Within HISS, Cd3HgZn2Te6 [Cm] (+1% biaxial strain in the (100) plane) is found to have a calculated lowest direct band-gap energy E_dir of 1.666 eV, an E_strain of 1.061 meV/atom and a direction-averaged in-plane stress σip (positive for tension) of 0.519 GPa.
In2ZrF6 [C2/m] (+1% uniaxial strain along [100]) was studied in DFT (r2SCAN), where its calculated lowest direct band-gap energy E_dir equals 3.351 eV.
orthorhombic Ba3SiO [Imma] was studied in HISS+SOC, where its calculated lowest direct band-gap energy E_dir equals 0.407 eV and its direction-averaged hole mass mh (harmonic mean) equals 0.203 m_e.
Within hybrid DFT (HSE06), tetragonal KGaGeS4 [I-4] is found to have a calculated lowest direct band-gap energy E_dir of 3.973 eV, a Hill shear modulus of 14.09 GPa, an E_Hill of 35.59 GPa, a C11 of 54.01 GPa, a C12 of 13.49 GPa and a C13 of 16.53 GPa.
Within DFT (PBEsol), Pb2SeTe [Pmm2] (+1.6% uniaxial strain along [010]) (remark: doubtful: the gap is so narrow that the bands may be crossed or inverted) is found to have a calculated lowest direct band-gap energy E_dir of 0.132 eV. Experiment gives unstrained PbSe0.5Te0.5 (alloy, Fm-3m) a band gap of 0.3 eV (300 K, optical gap).
rhombohedral Na3MoO3F3 [R3] (-4.5% biaxial strain in the (0001) plane, other dimensions held) was studied in r²SCAN0, where its calculated lowest direct band-gap energy E_dir equals 6.932 eV.
Within DFT (PBEsol), rhombohedral InGa4P3As2 [R3m] is found to have a calculated lowest direct band-gap energy E_dir of 0.710 eV.
Within SCAN, tetragonal KLiSe [P4/nmm] is found to have a calculated lowest direct band-gap energy E_dir of 3.231 eV.
rhombohedral CdAl4As4S [R3m] (-1% biaxial strain in the (10-10) plane) was studied in r²SCAN0, where its calculated lowest direct band-gap energy E_dir equals 3.384 eV.
cubic Rb3OI [Pm-3m] was studied in HISS+SOC, where its calculated lowest direct band-gap energy E_dir equals 2.288 eV and its direction-averaged hole mass mh (harmonic mean) equals 1.253 m_e.
trigonal Ca2Al2Se5 [P-3m1] (+1.5% biaxial strain in the (0001) plane) was studied in HISS, where its calculated lowest direct band-gap energy E_dir equals 2.051 eV.
monoclinic MgNbVO2F8 [Cm] was studied in HSE06+D3(BJ), where its calculated lowest direct band-gap energy E_dir equals 4.788 eV.
Na2BaSiSe4 [I-42m] was studied in hybrid DFT (HSE06), where its calculated lowest direct band-gap energy E_dir equals 3.173 eV.
Within HISS, stannite Cu2HgSnS4 is found to have a calculated lowest direct band-gap energy E_dir of 1.367 eV. In the lab, it shows a band gap of 0.9 eV (powder, diffuse reflectance).
rhombohedral HfZrRh2P2 [R3m] was studied in evGW0@r²SCAN, where its calculated lowest direct band-gap energy E_dir equals 1.677 eV.
Within TPSSh, Li2TlPO4 [I-42m] is found to have a calculated lowest direct band-gap energy E_dir of 4.255 eV.
monoclinic Li2Ba2ZrS5 [C2/m] (-0.5% biaxial strain in the (001) plane) was studied in GW (G0W0@r²SCAN), where its calculated lowest direct band-gap energy E_dir equals 2.709 eV.
rhombohedral Ca4TeSe3 [R-3m] was studied in hybrid DFT (HSE06), where its calculated lowest direct band-gap energy E_dir equals 3.195 eV.
trigonal YScAlN3 [P3m1] (+1.6% uniaxial strain along [1-100], other dimensions held) was studied in mBJ, where its calculated lowest direct band-gap energy E_dir equals 2.386 eV.
Within HISS, tetragonal SnGeO2 [P4/nmm] (-1% uniaxial strain along [100]) is found to have a calculated lowest direct band-gap energy E_dir of 2.971 eV.
Sr5Se4Te [Immm] (+3.6% uniaxial strain along [001]) was studied in DFT (r2SCAN), where its calculated lowest direct band-gap energy E_dir equals 2.421 eV.
Within hybrid DFT (HSE06), orthorhombic Y3GaO6 [Cmc21] is found to have a calculated lowest direct band-gap energy E_dir of 5.609 eV. In the lab, it shows a band gap of 5.49 eV (powder, UV-visible absorption).
Within evGW0@r²SCAN, orthorhombic LaScO3 (+2.4% uniaxial strain along [010], other dimensions held) is found to have a calculated lowest direct band-gap energy E_dir of 7.078 eV. In the lab, unstrained LaScO3 (Pnma) shows a band gap of 6.0 eV (onset of optical conductivity).
SrO2 [Cmcm] was studied in DFT-LDA, where its calculated lowest direct band-gap energy E_dir equals 2.738 eV.